Computed values

Crystal & Space group & Theory & Result & observed \\
\hline
triclinic F5NaSn2 & P-1 & r2SCAN+rVV10 & magnetic moment per atom 0.00 μB per atom & - \\
Zr2BS & P63/mmc & r2SCAN & magnetic moment per atom 0.00 μB per atom & - \\
hexagonal SiThZn & P63/mmc & r2SCAN & electrical resistivity at 300 K 19.2 μΩ·cm & - \\
3R-Cl2Zr & R3m & vdW-DF3-opt2 & mean atomic volume 21.1 Å³/atom & volume 21.33 Å³/atom (diffraction) \\